Calculated properties

Calculations on AuNO3 (R-3c) with HSE06 yield a computed band gap of 1.6 eV. Calculations on MgHg₃S₂Te₂ (Amm2, No. 38) with r2SCAN (remark: without LO-TO splitting) yield a top zone-centre optical mode of 307 cm^-1. With MACE-MPA-0+D3(BJ) (machine-learned potential), we obtain for Ag₂In₂GeO₆ (C2/m, No. 12) an atomic volume of 15 Å3/atom. With PBEsol, we obtain for KLaTe2 (R-3m) an atomic volume of 38 Å3/atom. Measurements on KLaTe2 (R-3m) find a volume of 38.36 Å³/atom (diffraction). Calculations on Ba2SrInO (P4/mmm) with HSE06 yield a density of states within about 0.2 eV of the Fermi energy of 0.554 states/eV per atom. Calculations on InAl₅As₃Sb₃ (P3m1, No. 156) ((112̄0)-plane biaxial strain: -1.5%) with HSE06 yield a length of lattice vector a of 4.203 angstrom, a c of 20.49 angstrom, a mass density of 4.393 g/cm^3, an average nearest-neighbor distance ⟨dNN⟩ of 2.527 angstrom, a minimum first-shell coordination distance d_min of Sb of 2.603 angstrom and a first-shell Sb bond distance (max.) of 2.638 angstrom. Calculations on Ba₂SrIn (P4/mmm, No. 123) with r2SCAN yield a bulk resistivity × MFP, basal plane of 27.08 10⁻¹⁶ Ω m² and a product of resistivity and electron mean free path along the c direction of 52.67 10⁻¹⁶ Ω m². Calculations on HfSe₂Br₂ (C2/m, No. 12) with HSE06+D3 yield a wavenumber of the lowest-lying optical phonon at the Brillouin zone centre (negative if imaginary) of 51.77 cm^-1. Calculations on Al₄P₂AsSb (P3m1, No. 156) with PBEsol yield an atomic volume of 23 Å3/atom. With r2SCAN, we obtain for Sc₄As₃S (Cmmm, No. 65) ((001)-plane biaxial strain: -2%) a wavenumber of the lowest-lying optical phonon at the Brillouin zone centre (negative if imaginary) of 119.1 cm^-1. With r2SCAN, we obtain for Zr₅Ru (Cmmm, No. 65) (at the lattice parameters of Nb₅Ru) a density of states within about 0.2 eV of the Fermi energy of 0.917 states/eV per atom. Calculations on MgWRu₂ (P4/mmm, No. 123) with PET-OMat-S (machine-learned potential) (remark: without LO-TO splitting) yield a top zone-centre optical mode of 328 cm^-1.